Calculated properties

## BaTa<sub>2</sub>MoO<sub>6</sub> (0001) surface (space group P-62m)
DFT-r2SCAN results
remark: may be polar
γ<sub>surf</sub>: 1.4 J m-2

## YCu31O48 (space group R3)
r2SCAN+U results
modulus of elasticity in shear: 90 GPa
modulus of elasticity in tension: 234 GPa

## CuAl3P2Se2 (space group P-4m2)
DFT-r2SCAN results
net magnetization: 0.0 μ_B/atom

## CsTi9In2Bi5 (space group Amm2)
r2SCAN+rVV10 results
remark: the magnetic order is undecided
net magnetization: 0.3 μ_B/atom

## rubidium hexatitanate (space group C2/m)
DFT-r2SCAN results
Wulff-shape surface energy Σγ_hkl A<sub>hkl</sub>/ΣA_hkl: 0.75 J m-2
percentage area of the main crystallographic form in the equilibrium habit: 28 %
equilibrium crystal shape (ECS) flatness: 1.18
Wulff shape elongation: 1.26
Wadell sphericity of the Wulff polyhedron: 0.89
formation energy E<sub>f</sub> of 5 nm NPs: -3.102 eV atom⁻¹

## LuAgS<sub>2</sub> (space group Pnma)
DFT-HSE06 results
calculated minimum vertical gap between the valence and conduction bands: 3.03 eV
density: 6.56 g/cc
decomposition energy ΔE<sub>d</sub> (compound minus competing phases): 6 meV/atom

## Sr2HfO4 (space group Pbca)
DFT-r2SCAN results
B<sub>0</sub>: 130 GPa

## cubic calcium metatantalate (111) surface
DFT-r2SCAN results
γ<sub>surf</sub>: 1.3 J m-2

## Cu<sub>24</sub>AsSe<sub>6</sub>S<sub>5</sub> (space group P1)
DFT-r2SCAN results
calculated bandgap: 0.0 eV

## spinel CdIn2Se4 (space group Fd-3m)
r2SCAN+rVV10 results
density: 5.92 g/cc
decomposition energy ΔE<sub>d</sub> (compound minus competing phases): -21 meV/atom
cohesive energy of the solid: 3.20 eV atom⁻¹
lab value: CdIn2Se4 (tetragonal pseudocubic, P-42m): density 5.54 g/cm³

## InO(NO3) (space group P21/c)
rev-vdW-DF2 results
ΔE<sub>f</sub>: -0.9 eV atom⁻¹

## La<sub>3</sub>Nb<sub>2</sub>N<sub>6</sub> (space group I4/mmm), no spin
DFT-r2SCAN results
volume per atom: 15 A^3/atom
lab value: La3Nb2N6 (I4/mmm): volume 15.17 Å³/atom (155 K, diffraction)

## HfVO<sub>3</sub> (space group R-3)
r2SCAN+U results
density: 7.78 g/cc
decomposition energy ΔE<sub>d</sub> (compound minus competing phases): 61 meV/atom

## palladium(III) oxide (space group Cmmm)
DFT-r2SCAN results
remark: the magnetic order is undecided
net magnetization: 0.0 μ_B/atom

## Hf5Te2 (space group I4/mmm)
r2SCAN+rVV10 results
modulus of elasticity in shear: 43 GPa
modulus of elasticity in tension: 104 GPa

## Y<sub>3</sub>Hf<sub>4</sub>N<sub>8</sub> (space group C2/m)
DFT-r2SCAN results
volume per atom: 14 A^3/atom